Simulation summary

Q: What does GGA-PBEsol give for BaCu2S2 (I4/mmm) (+1.5% biaxial strain in the (001) plane)?
A: The average volume per atom is 18.6 Å³ per atom.
Experiment gives unstrained BaCu2S2 (Pnma) a volume of 19.67 Å³/atom (diffraction).